mimetite (Pb5(AsO4)3Cl): theory against experiment

Density: calculated: DFT-r2SCAN 7.25 g/cm³; r²SCAN+rVV10 7.42 g/cm³ | measured: 7.25 g/cm³ (mimetite)
Volume: calculated: r²SCAN+rVV10 15.86 Å³/atom; DFT-r2SCAN 16.23 Å³/atom | measured: 15.95 Å³/atom (diffraction)